Calculated properties

* In7P3Sb4 (Imm2): MACE-MPA-0 (machine-learned potential) G_Hill 19.54 GPa, aggregate Young's modulus Y (VRH) 51.75 GPa
* indium (P63/mmc): WC+SOC calculated electronic band gap 0.00 eV [experiment: In (phase not stated): band gap = 0 eV (a metal, no gap)]
* thortveitite-type indium germanate (C2/m), +1% [001] uniaxial strain: r2SCAN+rVV10 lowest optical-branch frequency at the BZ center (negative for an imaginary mode) -35.95 cm⁻¹
* SnGe (R-3m): PBE average volume per atom 30.4 Å^3/atom
* L12 Rh3Hf: PBE average volume per atom 15.4 Å^3/atom [experiment: volume = 14.96 Å³/atom (diffraction)]
* Li5Cl4Br (I4/mmm), P = 8 GPa: PW91 directionally averaged hole effective mass (harmonic mean) 0.843 m₀
* V9Co3Ge7 (P-6): PBE largest atomic spin magnetic moment 0.000 μB
* SnSiC2 (P-4m2), +0.8% isotropic strain within the (001) plane: PBE strain component in the direction normal to (001) -0.642 %
* Zn2HgMgS4 (P3m1), +2.4% isotropic strain within the (0001) plane: GLLB-SC calculated smallest direct gap 2.003 eV
* TiZr3Ba4O12 (P4/mmm): PBEsol electron band mass 0.70 m₀
* GaInPAs (P3m1), +2.4% isotropic strain within the (0001) plane: GFN1-xTB (tight binding) energy difference ΔE with respect to the unstrained lattice 10.31 meV atom⁻¹, avg. in-plane stress (+ = tension) 2.717 GPa
* Ti4HfSe10 (P-3m1), P = 6 GPa: LDA N(E) within ~0.4 eV of EF 0.312 states/eV per atom